Calculated properties

Crystal & Space group & System & Functional & Average volume per atom [Å³/atom] & measured \\
\hline
triclinic MnGa2S2Se2 & P1 & - & r2SCAN meta-GGA & 23.5 & - \\
trigonal Hf2Zr2S3Se5 & P3m1 & - & r²SCAN+D3(BJ) & 24.3 & - \\
rhombohedral Ba3Lu4O9 & R3 & biaxial ε∥ = -1.2%, (10-10) plane & r2SCAN meta-GGA & 15.9 & unstrained Ba3Lu4O9 (R3): volume = 16.24 Å³/atom (diffraction) \\
tetragonal V3Si & P4/mmm & - & PET-OMat-S (machine-learned potential) & 13.2 & V3Si (Pm-3n): volume = 13.15 Å³/atom (diffraction) \\
trigonal MgCd2O3 & P-3m1 & biaxial ε∥ = -1.5%, (0001) plane & PET-OMat-S (machine-learned potential) & 12.1 & - \\
tetragonal Ba2CaAl & P4/mmm & - & MACE-MPA-0 (machine-learned potential) & 43.5 & - \\
tetragonal LaY2TiO & P4/mmm & - & DFT-LDA & 21.3 & - \\
orthorhombic W3TiC4 & Pmm2 & - & DFT (PBEsol) & 10.3 & - \\